Simulation summary

Q: What does r2SCAN give for Cu5Al (space group Pmmn)?
A: The V/N is 11.8 Å3/atom.

Task: estimate the r2SCAN+rVV10 result for CaAl<sub>2</sub>O(BO<sub>3</sub>)<sub>2</sub> (space group R32, no. 155).
Answer: V/N 13.0 Å3/atom

Task: estimate the r2SCAN result for NaAgO2 (space group Pnma).
Answer: V/N 12.8 Å3/atom

Q: What does r2SCAN give for the Mg-Zr-Ir compound MgZrIr<sub>2</sub> (space group P4/mmm, no. 123)?
A: The V/N is 16.4 Å3/atom.

Q: What does r2SCAN+rVV10 give for PbGe<sub>2</sub>Se<sub>3</sub> (space group Cc, no. 9)?
A: The V/N is 25.7 Å3/atom.

Q: What does r2SCAN give for Ba2PI (space group R-3m)?
A: The V/N is 40.8 Å3/atom.

Q: What does r2SCAN give for PbGeS<sub>3</sub> (space group P2<sub>1</sub>/c, no. 14)?
A: The V/N is 27.2 Å3/atom.

Task: estimate the r2SCAN result for alpha-NaFeO2 (space group R-3m).
Answer: V/N 10.5 Å3/atom
In experiments on NaFeO2 (Pna21), the volume is 13.60 Å³/atom (diffraction).

Task: estimate the r2SCAN result for the Li-Al compound LiAl<sub>2</sub> (space group Fd-3m, no. 227).
Answer: V/N 18.3 Å3/atom

Task: estimate the r2SCAN+rVV10 result for TiSb<sub>2</sub>O<sub>5</sub> (space group Imm2, no. 44).
Answer: V/N 12.9 Å3/atom

Task: estimate the r2SCAN result for the Y-Rh-Cd-In compound YRh<sub>3</sub>CdIn (space group P3m1, no. 156).
Answer: V/N 17.3 Å3/atom

Task: estimate the HSE06+D3 result for Pd<sub>3</sub>P<sub>2</sub>S<sub>8</sub> (space group P-3m1, no. 164).
Answer: V/N 21.8 Å3/atom
Experimentally, it has a volume of 22.54 Å³/atom (diffraction).

Q: What does r2SCAN give for Tl2Pd5Se6 (space group P-3m1)?
A: The V/N is 21.5 Å3/atom.

Q: What does r2SCAN+rVV10 give for LiGeBr<sub>3</sub> (space group Pnma, no. 62)?
A: The V/N is 25.3 Å3/atom.

Task: estimate the r2SCAN result for YNiAs (yttrium nickel arsenide) (space group P-6m2, no. 187).
Answer: V/N 18.2 Å3/atom

Q: What does r2SCAN give for KTi2OS2 (space group P4/mmm)?
A: The V/N is 19.1 Å3/atom.

Task: estimate the r2SCAN result for BaSbClF<sub>6</sub> (space group R3m, no. 160).
Answer: V/N 19.5 Å3/atom

Q: What does r2SCAN+rVV10 give for ICl3 (space group P-1)?
A: The V/N is 29.6 Å3/atom.
Measurements on it find a volume of 29.24 Å³/atom (123 K, diffraction).

Task: estimate the r2SCAN+D4 result for GaAlI2Br2 (space group Fmm2).
Answer: V/N 37.5 Å3/atom

Task: estimate the r2SCAN+rVV10 result for LiGaO2 (space group P-4m2).
Answer: V/N 10.5 Å3/atom
As measured, LiGaO2 (Pna21) has a volume of 10.75 Å³/atom (diffraction).

Task: estimate the r2SCAN result for NaBaAlH<sub>6</sub> (sodium barium aluminum hydride) (space group F-43m, no. 216).
Answer: V/N 12.6 Å3/atom

Task: estimate the HSE06 result for CsCuSe (cesium copper selenide) (space group Cmcm, no. 63).
Answer: V/N 36.1 Å3/atom

Q: What does r2SCAN+rVV10 give for Cs<sub>3</sub>Pt<sub>2</sub>Ge<sub>2</sub>Cl (space group Pmmn, no. 59)?
A: The V/N is 34.8 Å3/atom.

Task: estimate the r2SCAN result for ThCoH8 (space group Fm-3m).
Answer: V/N 6.4 Å3/atom

Task: estimate the r2SCAN result for Ba2Mg2SiAs4 (space group Ibam).
Answer: V/N 26.7 Å3/atom

Task: estimate the r2SCAN result for LaRu<sub>3</sub>Si<sub>2</sub> (lanthanum ruthenium silicide) (space group P6/mmm, no. 191).
Answer: V/N 16.7 Å3/atom
Experiment gives LaRu3Si2 (P63/m) a volume of 16.55 Å³/atom (diffraction).

Task: estimate the r2SCAN+U result for Ruddlesden–Popper K<sub>2</sub>NiF<sub>4</sub>.
Answer: V/N 15.0 Å3/atom
Experimentally, it has a volume of 15.06 Å³/atom (diffraction).

Task: estimate the r2SCAN result for BaLaF5 (space group R3m).
Answer: V/N 15.3 Å3/atom

Task: estimate the r2SCAN result for Sr<sub>2</sub>HgO<sub>2</sub>Cl<sub>2</sub> (space group C2/m, no. 12).
Answer: V/N 22.1 Å3/atom

Task: estimate the r2SCAN+rVV10 result for InTe<sub>2</sub> (indium telluride) (space group P-3m1, no. 164).
Answer: V/N 30.1 Å3/atom

Task: estimate the r2SCAN result for Ni2NdAs2 (space group P4/nmm).
Answer: V/N 16.5 Å3/atom
Experiment gives Ni2NdAs2 (P4/nmm) a volume of 16.15 Å³/atom (diffraction).

Task: estimate the r2SCAN+rVV10 result for La<sub>3</sub>Ge<sub>2</sub>Cl<sub>3</sub> (space group C2/m, no. 12).
Answer: V/N 25.5 Å3/atom